Within hybrid DFT (HSE06), In8Al2P8BiSb (Pm) (+1% biaxial strain in the (010) plane) is found to have a calculated smallest direct gap of 0.419 eV.
Within DFT (PBEsol), trigonal SrHg2P2 (P-3m1, trigonal) is found to have a formation energy of -0.42 eV per atom.
Within HISS, C26H26Br2N2S3 (P-1) (remark: doubtful) is found to have a hole mass (harmonic mean over directions) of 7.287 m_e.
rhombohedral La2YAlO6 (R-3, rhombohedral) was studied in SevenNet-0 (machine-learned potential) (remark: without LO-TO splitting), where its highest zone-center phonon equals 653 cm⁻¹.
pyrochlore Y2V2O7 (biaxial ε_∥ = +2.25%, (111) plane) was studied in DFT (r2SCAN), where its density of states within about 0.4 eV of the Fermi level equals 0.283 states/eV per atom, its spin polarisation near the Fermi level equals 99.93 %, its largest spin moment on one atom equals 1.062 μB, its energy relative to the unstrained cell equals -5.586 meV/atom and its mean in-plane stress, positive in tension equals 6.933 GPa.
Within r2SCAN+SOC, hexagonal PuZn2 (P6/mmm, hexagonal) is found to have a density of states within about 0.2 eV of the Fermi level of 0.696 states/eV per atom, a largest spin moment on one atom of 5.206 μB and a largest orbital moment on one atom, in size of 1.227 μB.
monoclinic LaAlCl6 (C2, monoclinic) was studied in PET-OMAD-S+D3(BJ) (machine-learned potential), where its volume equals 26.9 Å³ per atom.
Within LDA+SOC, tetragonal HfMoN2 (P4/mmm, tetragonal) (with the lattice vectors of TiMoN2) is found to have a calculated band gap of 0.00 eV.
Experiment gives unstrained Ga2Se2Te (I41md) a volume of 28.26 Å³/atom (diffraction). Ga2Se2Te (I41md) (-0.75% biaxial strain in the (001) plane) was studied in hybrid DFT (HSE06), where its volume equals 29.1 Å³ per atom.
trigonal InGa4AlN6 (P3, trigonal) (-1% axial strain in the [0001] direction) was studied in DFT (PBEsol), where its volume equals 11.7 Å³ per atom.
Within r2SCAN+D3(BJ), tetragonal MgAu2F12 (P-4m2, tetragonal) (under 0.5 GPa) is found to have a calculated band gap of 1.73 eV.
tetragonal CrPt12Zn3 (P4/mmm, tetragonal) was studied in hybrid DFT (HSE06), where its magnetic moment equals 0.16 μB per atom.
Within EAM (force field), rhombohedral Ag3Co3Al (R3m, rhombohedral) (remark: without LO-TO splitting) is found to have a highest zone-center phonon of 298 cm⁻¹.
tetragonal LaCoGe (P4/nmm, tetragonal) (FM spin arrangement) was studied in DFT (r2SCAN) (remark: doubtful: it relaxed to a cell whose proportions differ from the given one's by over 8%), where its magnetic moment equals 0.47 μB per atom.
Within hybrid DFT (HSE06), hexagonal RbY2TlSe4 (P-6m2, hexagonal) is found to have a calculated band gap of 2.48 eV.
trigonal TiSn2SSe5 (P3m1, trigonal) (with the lattice vectors of HfSn2SSe5) was studied in GW (G0W0 from PBE), where its calculated band gap equals 1.02 eV.
Within PBEsol+DMFT, monoclinic BaFe2P4O14 (C2/c, monoclinic) (remark: not the ground state) is found to have a largest lasting moment of a d shell in the paramagnet of 4.733 μB and a largest instantaneous moment of a d shell of 4.758 μB.
VZnHgGa (Amm2) was studied in DFT (PBEsol), where its density of states within about 0.4 eV of the Fermi level equals 0.619 states/eV per atom and its energy relative to the Pmmm order equals 4.549 meV/atom.
Measurements on CoP2O6 (C2/c) find a volume of 11.84 Å³/atom (diffraction). Within DFT (r2SCAN), trigonal CoP2O6 (P-31m, trigonal) (remark: not the ground state) is found to have a volume of 8.6 Å³ per atom.
Zn2InBi2 (I4/mmm) (on the lattice of Zn2InSb2) was studied in DFT (LDA), where its calculated band gap equals 0.00 eV.
orthorhombic Pb2Sn2Se3Te (Amm2, orthorhombic) was studied in HISS+SOC, where its calculated band gap equals 0.40 eV.
tetragonal Co3Pd2 (P4/mmm, tetragonal) was studied in BEEF-vdW, where its density of states within about 0.2 eV of the Fermi level equals 1.229 states/eV per atom, its spin polarisation near the Fermi level equals -76.77 % and its largest spin moment on one atom equals 1.947 μB.
tetragonal La2MnAlO6 (P4/mmm, tetragonal) was studied in DFT (PBEsol) (remark: doubtful), where its volume equals 10.9 Å³ per atom.
Within DFT (PBEsol), tetragonal AlHf2NbO8 (I-4m2, tetragonal) (-2.4% (001) biaxial strain, out-of-plane dimension fixed) is found to have an onset of strong absorption (10 per μm) of 4.158 eV, a reflectance at 589 nm of 14.25 %, a refractive index at 589 nm of 2.213, an extinction coefficient at 589 nm of 0.000, a refractive index at 193 nm of 2.544 and an extinction coefficient at 193 nm of 0.995.